In the lab, Fe3Sn (P63/mmc) shows a volume of 13.98 Å³/atom (diffraction). According to DFT-PBE, D019 Fe3Sn in P63/mmc (spins ferromagnetic) has a mean atomic volume of 13.9 Å³/atom.
According to DFT (LDA), molybdenum monocarbide (MoC) in P63/mmc has an electronic density of states near the Fermi level (within about 0.2 eV) of 0.357 states/eV per atom.
According to vdW-DF-cx, CrTiN2 in P3m1 has an electronic density of states near the Fermi level (within about 0.2 eV) of 0.666 states/eV per atom, an average Fermi velocity of 3.371 10⁵ m/s, a spin polarization P close to the Fermi level of -18.34 % and a maximum spin magnetic moment on a single atom of 2.062 μ_B.
At the SevenNet-0+D3(BJ) (machine-learned potential) level, ZnCdMg4O6 in P2/m shows an E_form of -2.29 eV atom⁻¹.
According to DFT-PBE, hafnium(III) nitride (HfN) in P63/mmc has an electronic density of states near the Fermi level (within about 0.2 eV) of 0.264 states/eV per atom.
At the optB88-vdW level, MoZrPBr in Pmm2 shows an electronic density of states near the Fermi level (within about 0.2 eV) of 0.366 states/eV per atom and an average Fermi velocity of 4.302 10⁵ m/s.
Experimentally, ZrO2 (P42/nmc) has a volume of 11.16 Å³/atom (diffraction). According to WC, zirconium oxide (ZrO2) in P42/nmc has a mean atomic volume of 11.0 Å³/atom.
At the PBE+D3(BJ) level, Sn4ZrSe10 in P-3m1 (on the lattice of Sn4GeSe10) (remark: doubtful: the gap is so narrow that the bands may be inverted) shows a m_e* of 0.37 m_e.
At the MACE-MPA-0 (machine-learned potential) level, Ti8Si5Ge3 in Pm shows a mean atomic volume of 15.3 Å³/atom.
According to DFT (LDA), cubic strontium zirconium oxide in Pm-3m (at 5 GPa) has a m_e* of 0.46 m_e.
In experiments on NaBr (rock-salt, Fm-3m) at ambient pressure, the band gap is 7.5 eV (approximate). According to HSE06@PBE, rock-salt sodium bromide (at 3 GPa) has a calculated minimum direct band gap of 5.689 eV.
According to DFT-PBEsol, tungsten(VI) sulfide (WS3) in Pm-3m (under biaxial strain of +1.2% in the (111) plane) has a strain-induced change in total energy of 2.412 meV per atom and an average in-plane normal stress (+ tensile, − compressive) of 1.306 GPa.
According to DFT-r2SCAN, VTaN2 in P-6m2 (under biaxial strain of +1% in the (0001) plane) has a mean atomic volume of 9.9 Å³/atom.
According to DFT-PBE, AlInP2 in P-4m2 (under biaxial strain of -0.5% in the (001) plane) has a relative change in the (001) interplanar spacing of 0.513 %.
According to PET-OMat-S (machine-learned potential), GaAlNSb in Pmc21 has an E_form of -0.22 eV atom⁻¹.
According to revTPSS, GaB5N6 in P-62m (remark: doubtful) has a m_e* of 1.01 m_e.